First-principles data

Sc5SiS4 [I4/m] was studied in a learned potential, at 300 K with vibrations, on a structure that the potential relaxed and DFT didn't, where its MLIP atomic volume at room temperature with phonon contributions equals 18.15 A^3/atom.

As measured, NiO (Fm-3m) has a volume of 9.11 Å³/atom (diffraction). Within a learned potential, at 300 K with vibrations, on a structure that the potential relaxed and DFT didn't, cubic NiO is found to have a MLIP atomic volume at room temperature with phonon contributions of 9.14 A^3/atom.